Simulation summary

Task: estimate the DFT-PBEsol result for the (100) surface plane of CdHg4S5 (space group Imm2) (6.2 Å thick layer).
Answer: calculated band gap 1.01 eV

Q: What does r2SCAN+rVV10 give for a sheet of Ge2Sc2Se5 (space group P-3m1) (thickness of 2 layers)?
A: The calculated band gap is 1.04 eV.

Task: estimate the HSE06@PBE result for the point defect N_O in Cs2O (space group Pnnm) (1-in-8 replacement).
Answer: calculated widest gap near the Fermi level 1.710 eV, calculated gap between filled and empty levels 1.710 eV, net spin moment of the cell 1 μB and largest spin moment on one atom 0.304 μB
Experimentally, undoped Cs2O (R-3m) has a band gap of 2.0 eV.

Task: estimate the PBE+rVV10L result for the (110) surface plane of K2BrI (space group P4/mmm) (14.8 Å thick layer).
Answer: ionization energy 5.26 eV

Q: What does DFT-PBEsol give for the (010) surface plane of LiTaO3 (space group Cmcm) (3.8 Å thick layer)?
A: The surface energy is 3.21 J/m2.

Task: estimate the DFT (LDA) result for LiYCu4 (space group F-43m).
Answer: density of states within about 0.4 eV of the Fermi level 0.507 states/eV per atom

Q: What does DFT-PBEsol give for the (11-20) surface plane of LiAgCl2 (space group R3m) (8.0 Å thick layer)?
A: The mean distance to the nearest neighbour is 2.361 Å, the distance between the film's outermost nuclei is 6.692 Å and the shortest distance between two atoms is 2.288 Å.

Task: estimate the DFT-r2SCAN result for the (100) surface plane of SiO2 (space group P21) (4.3 Å thick layer).
Answer: surface energy 0.67 J/m2
In experiments on SiO2 (phase not stated), the mean surface energy is 0.287 J/m².

Q: What does HSE06@PBE give for a sheet of BiSb3SeTe5?
A: The ionization energy is 5.07 eV.

Q: What does DFT-r2SCAN give for the point defect Fe_Mn in MnAl2O4 spinel (1-in-8 replacement)?
A: The substitution energy is 1.76 eV.

Q: What does DFT-PBEsol give for the (010) surface plane of MgCdZn2O4 (space group Amm2) (7.8 Å thick layer)?
A: The electron affinity is 5.53 eV.

Q: What does DFT-HSE06 give for ZnScAlO4 (space group Imma)?
A: The calculated band gap is 5.19 eV.

Task: estimate the DFT-r2SCAN result for the (110) surface of V2MnFe (space group P4/mmm) (6.0 Å film) (remark: doubtful).
Answer: net moment 0.21 μB/atom

Q: What does DFT-PBEsol give for Cu substituting for Mg in ilmenite-type MgSnO3 (space group R-3) (1 in 8)?
A: The substitution energy is 5.37 eV.

Q: What does PET-MAD-S 1.6+D3(BJ) (machine-learned potential) give for In2Ga2PSbAs2 (space group C2)?
A: The volume is 25.8 Å³/atom.

Task: estimate the PET-OMAD-S (machine-learned potential) result for epsilon-Ti2N.
Answer: energy of formation -1.49 eV/atom
As measured, it has a formation enthalpy of -397.4 kJ/mol (handbook value quoted as experimental).